DFT results

Al8Mn4Ca [No. 139] was studied in r²SCAN, where its mass density equals 3.81 g/cc, its energy above the convex hull of competing phases equals 16 meV per atom, its atomization energy per atom equals 3.66 eV/atom and its electronic density of states at the Fermi level N(EF) equals 0.44 per eV per atom.
Within the RPA on formation and cohesion (on r²SCAN's orbitals), Nb3Hf [No. 225] is found to have an ACFDT-RPA formation energy of 0.08 eV/atom and an atomisation energy per atom within the random phase approximation (RPA) of 6.73 eV/atom.
Within GGA-PBEsol, Co2Sc3 [No. 12] is found to have a volume of 17 Å^3/atom.
HfTa2C3 [Immm] was studied in r²SCAN, where its mass density equals 13.87 g/cc, its energy above the convex hull of competing phases equals 4 meV per atom, its atomization energy per atom equals 8.37 eV/atom and its electronic density of states at the Fermi level N(EF) equals 0.26 per eV per atom.
rhombohedral AlBiO3 [No. 161] was studied in G0W0@r²SCAN (with r²SCAN's spin-orbit coupling added), where its theoretical minimum direct band gap (G0W0+SOC) equals 3.99 eV and its theoretical ΔEg (direct minus fundamental, SOC-corrected G0W0) equals 0.06 eV.
Al4CaSrO8 [No. 4] was studied in r²SCAN, where its mass density equals 3.29 g/cc, its energy above the convex hull of competing phases equals 9 meV per atom and its atomization energy per atom equals 6.24 eV/atom.
Within r²SCAN+rVV10, SbSiSe3 [R-3] is found to have a B0 of 29 GPa.
TiZr2N [No. 71] was studied in r²SCAN, where its B0 equals 148 GPa.
GeS (germanium(II) sulfide) [No. 63] was studied in HSE, where its theoretical bandgap energy equals 0.8 eV. Experimentally, GeS (orthorhombic layered alpha-GeS, Pnma) has a band gap of 1.69 eV (0 K, optical absorption).
Within r²SCAN, PtTe5 [P-3m1] is found to have a B0 of 22 GPa.
The (110) surface of Ba2NbVO6 [I4/mmm] was studied in r²SCAN, where its surface formation energy equals 1.2 J/m².
Within PET-MAD, by classical dynamics at 300 K, Ir3Si [I4/mcm] (temperature: 1600) is found to have a linear thermal expansion coefficient at room temperature from molecular dynamics with a universal interatomic potential of 8.7 ppm/K.